First-principles data

[r²SCAN] LuFe₂B₂ in I4/mmm: net moment = 0.66 μB per atom
[PBEsol] CaTiO₃ (calcium titanium oxide) in R3̄: volume = 11.9 Å³ per atom [experiment: CaTiO3 (Pnma): volume = 11.18 Å³/atom (diffraction)]
[r²SCAN] BaGa₄As₄O₁₃ in I4̄: energy of formation = -1.73 eV per atom
[r²SCAN, of the electrons alone] BaLaCuS3 in Cmcm: refractive index = 2.430, birefringence = 0.186
[r²SCAN+rVV10] NaCu₆Se₄ in R3̄m: net moment = 0.00 μB per atom
[r²SCAN] SrGaAlO₄ in P2₁: volume = 14.1 Å³ per atom
[r²SCAN+rVV10] LiPaP₂ in I4₁/amd (remark: without LO-TO splitting): top optical phonon = 308 cm⁻¹
[r²SCAN] SrMgSbH in P3m1: energy of formation = -0.81 eV per atom